Computed values

| compound | space group | system | method | remark | semilocal IP [eV] | electron affinity χ from a semilocal functional [eV] | measured |
|---|---|---|---|---|---|---|---|
| KLiTe | P4/nmm | (001) surface | r²SCAN | - | 3.26 | 0.05 | - |
| UNa2GeO6 (100) | P2_1/m | - | r2SCAN+rVV10 | - | 5.93 | 3.56 | - |
| InTeS (001) | P2_1/c | - | r2SCAN+rVV10 | - | 5.19 | 4.58 | - |
| NiCs2As2 (100) | Cmcm | - | r2SCAN+rVV10 | - | 2.51 | 1.97 | - |
| InSiTe3 (0001) | R-3 | - | r2SCAN+rVV10 | - | 5.54 | 4.53 | - |
| AlCdCuTe3 (310) | C222_1 | against: InP | r2SCAN+rVV10 | - | 5.04 | 3.66 | - |
| SnBrF | P4/nmm | (100) surface, atoms: as cut | r2SCAN+rVV10 | - | 6.10 | 3.91 | - |
| chalcopyrite GaAgSe2 (110) | I-42d | atoms: as cut, against: water | r2SCAN+rVV10 | - | 5.40 | 4.56 | - |
| cubic ZnTe (110) | - | - | r²SCAN | - | 5.37 | 3.58 | ionisation energy 5.76 eV ((110) face); ZnTe (F-43m): electron affinity 3.5 eV (approximate value) |
| Zn2MgAs2 (11-20) | P-3m1 | - | r2SCAN+rVV10 | - | 4.46 | 3.90 | - |
| BeTe | F-43m | (110) surface | r²SCAN | - | 5.42 | 3.05 | - |
| Ba2HoB2O6Cl (001) | P2_1/m | atoms: as cut, against: CdTe | r2SCAN+rVV10 | 4f levels left out | 4.01 | -0.70 | - |
| SrSi6N8 (110) | Imm2 | atoms: as cut | r²SCAN | - | 3.35 | -0.36 | - |
| bismite (Bi2O3) | - | (010) surface | r2SCAN+D3 | - | 5.19 | 2.49 | - |
| LiAsSe2 | Cc | (010) surface, atoms: as cut | r2SCAN+rVV10 | - | 4.88 | 4.26 | - |
| HfSi2O6 (110) | C2/c | - | r²SCAN | about 1.2 eV more on a face of like energy | 7.48 | 1.26 | - |
| SnTi3O8 (100) | Cmmm | - | r2SCAN+rVV10 | edges about 0.5 eV deeper on a face of like energy | 7.30 | 5.11 | - |
| Sr4Bi2O | I4mm | (110) surface | r2SCAN+rVV10 | a learned potential puts a cut that couldn't be used 0.15 J/m² lower | 2.50 | 1.26 | - |
| Sn3BaS4 (210) | P2_1/m | - | r2SCAN+rVV10 | - | 3.83 | 2.98 | - |
| Pb3B2O6 (101) | P-1 | - | r2SCAN+rVV10 | a learned potential puts a cut that couldn't be used 0.06 J/m² lower | 5.26 | 2.63 | - |
| AsPO4 | Pnma | (100) surface | r2SCAN+rVV10 | - | 9.66 | 4.23 | - |
| Mg4TeSe2S (01-18) | R3m | - | r2SCAN+rVV10 | - | 4.00 | 3.09 | - |
| La3YO6 | R-3 | (21-34) surface | r²SCAN | - | 4.75 | 0.43 | - |
| W2AuBiO8 (11-1) | C2/m | - | r2SCAN+rVV10 | - | 7.52 | 5.01 | - |
| Cd3PCl3 (0001) | P-3m1 | atoms: as cut, against: water | r2SCAN+rVV10 | from the mean of two faces 1.1 eV apart | 7.08 | 4.72 | - |
| CdMg2S3 (010) | Cc | atoms: as cut, against: GaAs | r2SCAN+rVV10 | - | 5.66 | 2.58 | - |
| GaZnAsS (11-20) | R3m | against: ZnS | r2SCAN+rVV10 | - | 5.30 | 3.75 | - |
| icosahedral boron arsenide (B6As) | - | (10-11) surface | r2SCAN+rVV10 | about 0.5 eV less on a face of like energy | 6.79 | 3.93 | - |
| HgMg2Te3 (010) | Imm2 | - | r2SCAN+rVV10 | - | 5.73 | 4.05 | - |
| galena (PbS) | - | (100) surface | r2SCAN+rVV10 | - | 4.31 | 3.69 | PbS (Fm-3m): ionisation energy 5 eV (photoemission threshold), electron affinity 4.6 eV (300 K) |
| Ga2Ca3O6 (001) | I4/mmm | - | r²SCAN | - | 4.79 | 2.57 | - |
| SnZrO4 (11-1) | P2/c | - | r2SCAN+rVV10 | about 0.5 eV less on a face of like energy | 7.77 | 3.61 | - |